Calculated properties

| Crystal | Symmetry | Theory | Result | lab value |
|---|---|---|---|---|
| Cs2CdGe3Se8 | P212121 | optB88-vdW | length of lattice vector a 7.757 Å; unit-cell edge length b 12.576 Å; length of lattice vector c 18.067 Å | a = 7.705, b = 12.682, c = 17.821 Å (293 K, diffraction, on the paper's own axes) |
| xenotime-type ScPO₄ | - | hybrid DFT (HSE06) | length of lattice vector a 6.601 Å; length of lattice vector c 5.777 Å | a = 6.573, c = 5.792 Å (powder X-ray diffraction) |
| bcc Ba | - | HSEsol | length of lattice vector a 5.014 Å | a = 5.02 Å (bcc, 298 K) |
| BeSO4 | I-4 | rev-vdW-DF2 | length of lattice vector a 4.473 Å; length of lattice vector c 6.951 Å | a = 4.49, c = 6.9 Å (diffraction) |
| Ba₆SbB₃S₁₂ | P2₁/c | optB88-vdW | length of lattice vector a 12.929 Å; unit-cell edge length b 21.144 Å; length of lattice vector c 8.408 Å; β 101.64 deg | - |
| Ta₄AlC₃ MAX phase | - | LAK | length of lattice vector a 3.141 Å; length of lattice vector c 24.324 Å | a = 3.087, c = 23.7 Å (β (413 MAX phase)) |
| KAg₂SbS₃ | P1̄ | DFT (PBE) | length of lattice vector a 6.879 Å; unit-cell edge length b 9.542 Å; length of lattice vector c 11.097 Å; interaxial angle alpha 91.39 deg; β 92.36 deg; interaxial angle gamma 89.98 deg | - |
| Heusler Ru₂HfSn | Fm3̄m | DFT (PBE) | length of lattice vector a 6.445 Å | - |